DFT results

A (010)-oriented surface of alpha-LiN₃ (11.5 Å slab) was studied in hybrid DFT (HSE06), where its mean distance to the nearest neighbour equals 1.411 Å, its distance between the film's outermost nuclei equals 10.06 Å and its shortest distance between two atoms equals 1.162 Å.

orthorhombic MnCoGe (space group Pnma) was studied in DFT (r2SCAN), where its volume equals 13.0 Å³ per atom.

The (100) surface of PdCuAsO (space group P4/nmm) (7.8 Å film) was studied in hybrid DFT (HSE06), where its computed band gap equals 0.00 eV.

Within r2SCAN+rVV10, a neutral H interstitial in CaInGaF6 (space group P312) (27-atom cell) is found to have a net spin moment of the cell of 1 μB and a largest spin moment on one atom of 0.100 μB.

Hg3STe2 (space group Cmc21) was studied in PET-OMat-S+D3(BJ) (machine-learned potential), where its formation energy equals -0.12 eV per atom.

Within r2SCAN+D3(BJ)-ATM, a germanium dopant on a phosphorus site (site 1 of 2) in monoclinic NaP₂SbS₆ (space group P2₁) (substitution level 1/8) is found to have a net spin moment of the cell of 1 μB and a largest spin moment on one atom of 0.123 μB.

A neutral As vacancy (next to 4 Al) in InAl3As4 (space group I212121) (32-atom cell) was studied in DFT (r2SCAN), where its computed widest gap near the Fermi level equals 0.424 eV and its computed gap between filled and empty levels equals 0.000 eV.

The (0001) surface of V4Cr2Mn3 (space group P-3m1) (14.9 Å film) was studied in DFT (PBEsol), where its surface energy equals 3.84 J/m².

A tantalum dopant on a niobium site in orthorhombic NbW₄Mo (space group Amm2) (substitution level 1/6) was studied in DFT (r2SCAN), where its lattice constant a equals 4.515 Å, its lattice constant b equals 3.181 Å, its lattice constant c equals 13.49 Å, its mean distance from the doped site to its 8 nearest neighbours equals 2.773 Å and its change in volume per atom equals -0.007 %.

An aluminum dopant on a germanium site in monoclinic Li₂ZnGeS₄ (space group Pc) (substitution level 1/8) was studied in DFT (r2SCAN), where its computed widest gap near the Fermi level equals 3.122 eV and its computed gap between filled and empty levels equals 0.000 eV. When undoped Li2ZnGeS4 (β, monoclinic, Pc) is measured, the band gap is 3.49 eV.

A neutral vacancy on the titanium sublattice (site 3 of 3) in trigonal ZrTi₅C₆ (space group P3̄m1) (relative to the pure elements, supercell of 48 atoms) was studied in DFT (LDA) (remark: doubtful: it includes the strain energy of another functional's geometry), where its formation energy equals 9.78 eV.

Within DFT (r2SCAN), the (001) surface of NiCu8 (space group I4/mmm) (7.1 Å film) is found to have a work function of 4.62 eV.

rhombohedral Fe₂S₃ (space group R3̄c) was studied in hybrid DFT (HSE06) (remark: doubtful: it includes the strain energy of another functional's geometry), where its formation energy equals -0.10 eV per atom.

Within DFT (PBEsol), monoclinic V₃Sn₅Ge (space group C2) is found to have a volume of 18.3 Å³ per atom.

The (001) surface of CaRu4Sn6 (space group I-42m) (9.8 Å film) was studied in hybrid DFT (HSE06) (remark: doubtful: it includes the strain energy of another functional's geometry), where its surface energy equals 1.52 J/m².

A (100)-oriented surface of tetragonal SrPdZnGa₂ (space group I4̄m2) (6.6 Å slab) was studied in PET-OMat-S (machine-learned potential), where its surface energy equals 0.74 J/m².

Within DFT (PBEsol), La2NiTiO6 (space group R-3) (remark: not the ground state) is found to have a hole mass (harmonic mean over directions) of 0.878 m_e and a largest spin moment on one atom of 1.532 μB. Experimentally, La2NiTiO6 (P21/c) has an ordered moment of 2.05 μB (for Ni, 1.5 K, neutron powder diffraction).

cubic VPd₃ (space group Pm3̄m) was studied in DFT (PBEsol), where its lowest optical phonon at the zone centre (negative if imaginary) equals 142.1 cm⁻¹.

A (101̄0)-oriented surface of hexagonal Hf₂Mn₃Fe (space group P6₃/mmc) (12.5 Å slab) was studied in r2SCAN+rVV10, where its density of states within about 0.2 eV of the Fermi level equals 0.884 states/eV per atom, its spin polarisation near the Fermi level equals -31.60 % and its largest spin moment on one atom equals 3.899 μB.

Within DFT (r2SCAN), orthorhombic Ti₆V₆Mn₂Cu (space group Fmmm) is found to have a mean distance from Cu to its 8 nearest neighbours of 2.643 Å.

orthorhombic CdHg₄SSe₄ (space group F222) was studied in hybrid DFT (HSE06), where its computed widest gap near the Fermi level equals 0.210 eV and its computed gap between filled and empty levels equals 0.210 eV.

A neutral vacancy on the actinium sublattice in tetragonal AcOCl (space group P4/nmm) (supercell size: 24 atoms) was studied in DFT (r2SCAN), where its mean outward shift of the defect site's first shell of neighbours equals 0.166 Å and its largest shift of a host atom equals 0.169 Å.

Within PET-OMat-S (machine-learned potential), a (010)-oriented surface of orthorhombic Fe₅PtPdNi₃ (space group Amm2) (3.6 Å slab) is found to have a surface energy of 2.20 J/m².

A cadmium dopant on a gallium site in orthorhombic V₄GaC₂ (space group Cmcm) (substitution level 1/6) was studied in DFT (r2SCAN), where its substitution energy equals 1.94 eV.